Calculated properties

crystal; symmetry; case; measured; functional; remark; result
orthorhombic ordered K0.5Rb0.5O; Imm2; -; -; r2SCAN meta-GGA; -; calculated smallest direct gap 2.566 eV
tetragonal In2GaAl2P5 (indium gallium aluminum phosphide); I-4m2; -; -; DFT (PBEsol); -; formation energy -0.38 eV per atom
cooperite (PtS); -; uniaxial [100] strain of -1.5%; unstrained PtS (P42/mmc): volume = 18.36 Å³/atom (diffraction); PBEsol0+SOC; -; volume 18.0 Å³ per atom
orthorhombic Mg4S2SeTe; Amm2; -; -; HSE06 hybrid DFT; -; calculated band gap 2.53 eV
cubic ordered Zr0.25Ti0.75; Pm-3m; -; -; DFT (PBEsol); -; "density 5.420 g/cm³; mean distance to the nearest neighbour 2.941 Å; lattice constant a 4.159 Å; mean distance from Zr to its 12 nearest neighbours 2.941 Å; mean distance from Ti to its 12 nearest neighbours 2.941 Å"
tetragonal RbMgBi intermetallic; P4/nmm; (110) biaxial strain, ε = -0.75%; -; DFT (PBEsol); -; lowest optical phonon at the zone centre (negative if imaginary) 52.23 cm⁻¹
tetragonal LuFeNO; P4/mmm; -; -; vdW-DF2; -; "density of states within about 0.2 eV of the Fermi level 0.737 states/eV per atom; mean Fermi velocity 2.123 10⁵ m/s; spin polarisation near the Fermi level -78.09 %; largest spin moment on one atom 3.470 μB"
trigonal ordered Sn0.25Si0.25Ge0.5; P3m1; at p = 3 GPa; -; r2SCAN meta-GGA; -; "lattice constant a 4.049 Å; lattice constant c 6.735 Å; density 5.072 g/cm³; mean distance to the nearest neighbour 2.465 Å; shortest distance from Ge to its first shell of neighbours 2.434 Å; longest distance from Ge to its first shell of neighbours 2.543 Å"
cubic Ti3TaN (titanium tantalum nitride); Pm-3m; -; -; vdW-DF-cx; -; bulk modulus 191 GPa
HfPtSe2Te2; Cm; -; -; HSE06+D3(BJ); -; volume 23.7 Å³ per atom
orthorhombic Cs2GeP2; Ibam; (100) biaxial strain, ε = -3.6%; -; DFT-LDA; -; volume 30.4 Å³ per atom
orthorhombic SiC; I212121; -; SiC (27-layer polytype, R3m): volume = 10.34 Å³/atom (diffraction); DFT (PBEsol); -; volume 10.8 Å³ per atom
cubic Ir6Al2B (iridium aluminum boride); Fm-3m; -; -; r2SCAN meta-GGA; -; formation energy -0.44 eV per atom
orthorhombic K2VCl3F; Immm; -; -; r2SCAN meta-GGA; not the ground state; lowest optical phonon at the zone centre (negative if imaginary) 62.24 cm⁻¹
tetragonal BaBiO2I; I4mm; sheared by +4.5% between the [100] and [001] axes; -; DFT (PBEsol); -; static dielectric constant 23.1
orthorhombic RhGeO4; Cmmm; -; -; DFT (PBEsol); -; "density of states within about 0.2 eV of the Fermi level 0.481 states/eV per atom; shear modulus (Hill average) 109.2 GPa; Young's modulus (Hill average) 285.5 GPa; Poisson's ratio (Hill average) 0.307; longitudinal speed of sound in a polycrystal 7.656 km/s; transverse speed of sound in a polycrystal 4.042 km/s"